DFT results

CdP2 in No. 98, under +4.5% shear between [110] and [001] by WC → theoretical Eg^dir 1.436 eV [experimental value: unstrained CdP2 (P43212): band gap 2.02 eV (single crystal, 293 K)]
HfZrTi2Se8 in No. 25, ε_biax = +1% in the (001) plane by CHGNet 0.3.0 (machine-learned potential) → average volume per atom 25 Å³ per atom
3R-WS2 in No. 160, ε_biax = -1.5% in the (0001) plane by PBE+D3(BJ) → average volume per atom 17 Å³ per atom [experimental value: unstrained WS2 (R3m): volume 17.74 Å³/atom (diffraction)]
h-WO3 in No. 191 by rSCAN (remark: doubtful: it includes the strain energy of another functional's geometry) → total energy with respect to the P4/nmm structure 38.68 meV per atom
Ba2LaTaO6 in No. 148 by GW (G₀W₀@PBE) → theoretical band-gap energy 5.0 eV
TiTaAl2 in Pmmm, at 6 GPa by GGA-PBE → average volume per atom 16 Å³ per atom
K2TaVO6 in No. 225 by PBE+U (remark: doubtful) → average electron effective mass 0.45 m0
Zr2TlC MAX phase, ε_biax = -1.5% in the (11-20) plane by GGA-PBEsol → lattice parameter along the a axis 3.310 Å, lattice constant c 14.64 Å, theoretical density 9.427 g cm⁻³, mean nearest-neighbor separation 2.471 Å, shortest C–X distance (X in the first shell) 2.258 Å, maximum first-shell bond length around carbon 2.282 Å [experimental value: unstrained Zr2TlC (Cr2AlC type (H-phase), P63/mmc): a = 3.36, c = 14.79 Å; unstrained Zr2TlC (M2AX (211 MAX phase), P63/mmc): density 9.17 g/cm³ (theoretical density from lattice parameters)]
beta-Si3N4 by GGA-PBE → lattice parameter along the a axis 7.661 Å, lattice constant c 2.925 Å, theoretical density 3.134 g cm⁻³, mean nearest-neighbor separation 1.744 Å, shortest N–X distance (X in the first shell) 1.742 Å, maximum first-shell bond length around nitrogen 1.748 Å [experimental value: a = 7.608, c = 2.911 Å (hexagonal, 298 K, hexagonal form with the shorter c axis), density 3.2 g/cm³ (ceramic, hot-pressed, >95% Si3N4)]
Nb2Ti2Se5Te3 in No. 6 by DFT-LDA → DOS near EF (about ±0.4 eV) 0.692 states/eV per atom
ZnIn2S4, two-dimensional (2D) nanosheet, uniaxial ε = +3% along the shortest lattice translation by GGA-PBE → strain-induced change in total energy 4.054 meV per atom, σ2D (uniaxial, tensile positive) 2.294 N/m
LiSbHf2O6 in No. 121, P = 4 GPa by GGA-PBE → average electron effective mass 0.48 m0
AlAsO4 in No. 152, -0.8% [0001] uniaxial strain by GGA-PBE → average volume per atom 15 Å³ per atom [experimental value: unstrained AlAsO4 (P3121): volume 13.61 Å³/atom (173 K, diffraction)]
Sc2InN3 in C2/c by GGA-PBEsol → theoretical density 5.885 g cm⁻³, mean nearest-neighbor separation 2.219 Å, lattice parameter along the a axis 5.535 Å, cell length b 9.602 Å, lattice constant c 5.563 Å, lattice angle β of the conventional cell 109.6 deg
Al3InP4 in No. 215, -1% [001] uniaxial strain by PET-OMAD-S (machine-learned potential) → strain-induced change in total energy 0.420 meV per atom, axial stress under uniaxial loading (tensile positive) -0.636 GPa
PbRu3O8 in No. 12 by MACE-MPA-0 (machine-learned potential) → E_f -1.1 eV per atom
MgZnSn2O6 in No. 146 by HSE06@PBE → theoretical band-gap energy 3.8 eV
PtNiGe2 in No. 26, -1% [001] uniaxial strain by PET-OMat-S (machine-learned potential) → average volume per atom 15 Å³ per atom
CsGaF4 in I-4m2 by GGA-PBE → hole effective mass (harmonic mean over directions) 6.552 m0, GH 4.18 GPa, modulus of elasticity (Hill average) 11.24 GPa, single-crystal elastic constant C11 21.14 GPa, single-crystal elastic constant C12 11.83 GPa
Sn2SSe3 in No. 164 by PBE+D3(BJ) → theoretical band-gap energy 0.5 eV
Ta3FeS6 in No. 182, -0.5% [0001] uniaxial strain by r²SCAN → DOS near EF (about ±0.4 eV) 0.228 states/eV per atom, spin polarization P close to the Fermi level 25.91 %, largest atomic spin magnetic moment 0.906 μB
B1 HfC, ε_biax = -3% in the (110) plane by r²SCAN → DOS near EF (about ±0.2 eV) 0.124 states/eV per atom, strain-induced change in total energy 43.42 meV per atom, average in-plane stress (σxx + σyy)/2 (tensile > 0) -19.31 GPa
Ti3Mo5CN7 in Cm by GGA-PBE → DOS near EF (about ±0.4 eV) 0.402 states/eV per atom
Ta4C5 in No. 87, ε_biax = -1% in the (001) plane by SevenNet-l3i5 (machine-learned potential) → strain-induced change in total energy 4.330 meV per atom, average in-plane stress (σxx + σyy)/2 (tensile > 0) -5.827 GPa
Zn2InAl3O8 in R-3m by GGA-PBEsol → average electron effective mass 0.30 m0
Ta2NbW2C5 in No. 166 by GGA-PBEsol → average volume per atom 11 Å³ per atom
Y2ScNbO7 in No. 8 by GGA-PBE → lattice parameter along the a axis 6.829 Å, cell length b 9.579 Å, lattice constant c 5.498 Å, theoretical density 4.018 g cm⁻³, mean nearest-neighbor separation 1.979 Å, lattice angle β of the conventional cell 100.6 deg
WMo2ReS8 in No. 8, -4.5% [010] uniaxial strain by r²SCAN+D3(BJ) → theoretical band-gap energy 0.0 eV
InAg3Li4S4 in No. 215 by HSE06@PBE → theoretical Eg^dir 1.688 eV
tetragonal PbTiO3 in P4mm, -1.2% uniaxial strain along [100] by GGA-PBE → frequency of the lowest Γ-point optical mode (negative values denote imaginary frequencies) 94.23 cm-1, average electronic part of the relative permittivity 6.130, direction-averaged n(0) 2.476 [experimental value: unstrained PbTiO3 (P4mm): electronic permittivity 7 (300 K), refractive index 2.668 (ceramic, at 633 nm)]
MgGeN2 in No. 156 by vdW-DF-C09 → average volume per atom 12 Å³ per atom
Li3Cd in No. 225 by DFT-LDA → single-crystal elastic constant C44 23.29 GPa, VRH Poisson's ratio 0.335